First-principles data

Within PBE+D3(BJ), wurtzite AlN (P63mc) is found to have a theoretical band gap of 4.37 eV. As measured, it has a band gap of 6.28 eV (wurtzite, 300 K). Within DFT-PBEsol, double perovskite Ba2CoMoO6 is found to have a near-Fermi-level density of states (DOS, window half-width ≈ 0.2 eV) of 0.432 states/eV per atom, a spin polarization P close to the Fermi level of -99.47 % and a highest spin moment of any atom of 2.587 μB. Measurements on it find an ordered moment of 2 μB (for Co, 4 K, neutron diffraction). Within r²SCAN+D3(BJ), AlBAs2 (P-6m2) is found to have a theoretical band gap of 0.00 eV. ordered Ta0.5Nb0.5C (P-6m2) (under biaxial strain of +2.25% in the (10-10) plane, other dimensions fixed) was studied in AM05, where its D(EF) equals 0.852 states/eV per atom and its avg. Fermi velocity vF equals 3.545 10⁵ m/s. Within rev-vdW-DF2, SnGeBi2Te5 (R3m) ((0001) biaxial strain, ε = -2.4%) is found to have an elastic strain energy of 8.211 meV per atom and an average in-plane stress (tensile positive) of -1.551 GPa. Fe2C (Pnnm) (-1.5% biaxial strain in the (100) plane) was studied in SevenNet-l3i5 (machine-learned potential), where its mean atomic volume equals 9.4 Å^3/atom. Within rev-vdW-DF2, InB5As6 (Amm2) is found to have a ρ_calc of 4.312 g/cm3, an average nearest-neighbor distance of 2.008 Å, a unit cell dimension a of 7.225 Å, a lattice parameter b of 3.489 Å, a lattice parameter c of 18.89 Å and an average distance from the In site to its 3 nearest neighbors of 2.383 Å. BiSbO4 (I41/a) (at 7.5 GPa) was studied in DFT-PBE (remark: doubtful), where its harmonic mean of the directional hole effective masses equals 1.548 mₑ. Within GW (G0W0@PBE), ordered MoSe1.5Te0.5 (P3m1) (remark: doubtful) is found to have a theoretical band gap of 0.90 eV. In experiments on MoSe1.5Te0.5 (alloy, P63/mmc), the optical gap is 1.42 eV (1 layer, photoluminescence peak). SnPtS4 (P-3m1) was studied in PBE+D3(BJ), where its harmonic mean of the directional hole effective masses equals 1.325 mₑ. Sc2InN3 (C2/m) (shear strain of +3% between the [010] and [100] directions) was studied in MACE-MPA-0 (machine-learned potential), where its elastic strain energy equals 4.621 meV per atom and its shear stress τ equals 4.132 GPa. Within DFT-PBEsol, silica (Pna2_1) (uniaxial [001] strain of +0.8%) is found to have a unit cell dimension a of 5.088 Å, a lattice parameter b of 7.048 Å, a lattice parameter c of 5.079 Å, a ρ_calc of 2.191 g/cm3, an average nearest-neighbor distance of 1.618 Å and a minimum first-shell distance around O of 1.618 Å. Measurements on unstrained SiO2 (hexagonal) find a density of 2650 kg/m³ (298 K). silver metaphosphate (Fd-3m) was studied in DFT-PBE, where its mean atomic volume equals 10.0 Å^3/atom. In experiments on AgPO3 (P21/c), the volume is 13.11 Å³/atom (diffraction). Within DFT-PBEsol, BaCaCr2O6 (P4/mmm) ((001) biaxial strain, ε = -3%) (remark: not the ground state; doubtful) is found to have a highest spin moment of any atom of 1.655 μB and an elastic strain energy of 13.16 meV per atom. Within hybrid DFT (HSE06), ScGaAlN3 (P3m1) is found to have a theoretical band gap of 3.76 eV. A 2D form of hafnium diselenide was studied in DFT-PBE, where its in-plane ⟨Y2D⟩ equals 66.46 N/m. Al4P2AsSb (Pmm2) (uniaxial [001] strain of +3%) was studied in GFN1-xTB (tight binding), where its mean atomic volume equals 22.4 Å^3/atom. Within MACE-MPA-0 (machine-learned potential), ordered Ta0.25Nb0.75P (P1) (P1 chemical order, 50% hetero-pairs) is found to have a bulk modulus K of 207 GPa. SiGe (P3m1) was studied in Tersoff (force field), where its elastic stiffness c44 equals 49.71 GPa. LiH (Fm-3m) was studied in DFT (LDA), where its theoretical smallest direct gap equals 2.587 eV. Within PET-OMat-S (machine-learned potential), Ga2AlN3 (P3m1) (P3m1 chemical order, 33% hetero-pairs) is found to have a formation enthalpy of -0.83 eV atom⁻¹. ordered In0.5Ga0.5N (P3m1) was studied in GW (G0W0@PBE), where its theoretical band gap equals 0.53 eV. Experimentally, In0.5Ga0.5N (alloy, wurtzite, P63mc) has a band gap of 1.75 eV (film, 295 K, optical absorption). HfTa2 (Fd-3m) (at the lattice parameters of HfV2) was studied in DFT-PBEsol, where its average nearest-neighbor distance equals 2.698 Å and its average distance from the Ta site to its 6 nearest neighbors equals 2.551 Å. Within DFT-PBEsol, WNb3 (P4/mmm) is found to have a bulk modulus K of 213 GPa.